DFT results

Hg5SeTe4 (Cm), (010) surface, 6.8 Å film / GGA-PBEsol / surface formation energy: 0.19 J/m^2
NiPt4Co (#123), (110) slab, 5.7 Å thick film / GGA-PBEsol / DOS within ~0.2 eV of E_F: 1.581 states/eV per atom / spin polarization near the Fermi level: -28.05 % / maximum local spin moment: 2.087 μ_B
Fr4ZnP2 (R-3m), Si substituting for P, 1 in 8 / r²SCAN / lattice parameter along the a axis: 6.316 Å / unit-cell parameter c: 28.00 Å / mean shortest interatomic distance from the doping site: 2.308 Å / lattice volume change on a per-atom basis: 1.498 %
InCa3O (#221) / r2SCAN+D3(BJ) / volume per atom: 22.7 Å3/atom
AuPdLaGe2 (#129) / PET-MAD-S 1.6 (machine-learned potential) / ΔH_f: -0.78 eV atom⁻¹
gold(I) iodide (#12), atomically thin sheet, 4 monolayers / HSE06+D3(BJ) / average electron effective mass: 0.96 m0
AlFeMnMoV (#160), (11-20) slab, 6.1 Å thick film / HSE / DOS within ~0.2 eV of E_F: 0.488 states/eV per atom
Sn4S6SeTe (Cm) / MN15-L / computed largest E_g near the Fermi energy: 0.700 eV / computed energy gap between occupied and unoccupied states: 0.700 eV
TiMn2Se4 (#8), (010) slab, 3.5 Å thick film / HSE / E_vac − E_VBM: 6.32 eV
IrSrSi (#198), (001) slab, 9.7 Å thick film / r2SCAN+D3(BJ) / surface formation energy: 1.28 J/m^2
MgYNi2Si2 (P-3m1), (10-10) surface, 13.9 Å film / GGA-PBEsol / DOS within ~0.2 eV of E_F: 0.611 states/eV per atom
NaErCl4 (P2/c) / GGA-PBEsol / lattice parameter along the a axis: 6.295 Å / cell parameter along the b axis: 7.543 Å / unit-cell parameter c: 6.804 Å / density: 3.416 g/cc / mean nearest-neighbour distance: 2.599 Å / β (conventional cell): 92.61 deg [experiment: a = 6.322, b = 7.598, c = 6.742 Å (on the paper's own axes)]